Simulation summary

| Crystal | Space group | System | Theory | Shear modulus [GPa] | Young's modulus [GPa] | measured |
|---|---|---|---|---|---|---|
| NaHSe | P3112 | - | r²SCAN | 5.8 | 16 | - |
| Na1 O3 Ta1 | No. 204 | - | r²SCAN | 91.4 | 227 | - |
| CrReRuP | I-4 | no spin | r²SCAN | 104 | 280 | - |
| Br1 Cd1 S2 Sb1 | No. 12 | - | r²SCAN | 19 | 48 | - |
| Au1 F6 Li1 | No. 148 | - | r²SCAN | 18 | 44 | - |
| Pt1 Sn1 Te1 | No. 198 | - | r²SCAN | 61 | 153 | - |
| Be2 O2 Sb1 | No. 14 | - | r²SCAN+rVV10 | 23.3 | 61.3 | - |
| CaSO4 | Cmcm | no spin | PBE | 30 | 76 | CaSO4 (anhydrite, Cmcm): shear modulus 29.1 GPa (isotropic polycrystal average), Young's modulus 87 GPa |
| B4 Co2 Eu1 Ni2 | No. 81 | - | PBE | 93 | 240 | - |
| Sc3In3TeO12 | R3 | - | r²SCAN | 75 | 197 | - |
| Be1 Ru1 Si1 | No. 107 | - | PBE | 167 | 398 | - |
| Li1 Ru1 Sn4 | No. 140 | - | r²SCAN | 53 | 129 | - |
| Ce1 Co1 In5 | No. 123 | - | r²SCAN | 40.2 | 100 | - |
| La1 Pb1 Pt2 | No. 194 | - | r²SCAN | 27 | 76 | - |
| B2 RuAl | - | - | r²SCAN | 116 | 297 | shear modulus 106 GPa (polycrystal, experimental column of Table 8), Young's modulus 267 GPa |
| B6 Re2 Ta1 | No. 63 | - | PBE | 252.3 | 595 | - |